formula	space group	system	experimental value	method	remark	result
orthorhombic GaB3N4	Imm2	at 4 GPa	-	DFT (LDA)	doubtful	harmonic average of the effective mass of holes over crystal directions 0.761 m₀
monoclinic Ag2GeS3	Cc	-	Ag2GeS3 (Cmc21): smallest direct gap = 2.13 eV (powder, UV-vis diffuse reflectance)	optB86b-vdW	-	calculated direct band gap 0.312 eV
cubic Cr4CoGaS8	F-43m	-	-	PBEsol+DMFT	-	largest paramagnetic-state d-shell local moment at long times 2.972 Bohr magnetons; largest equal-time local magnetic moment of any d shell 3.229 Bohr magnetons
cubic CaCd	Fd-3m	-	-	WC	doubtful: it includes the strain energy of another functional's geometry	energy difference ΔE with respect to the Pnma phase 60.01 meV per atom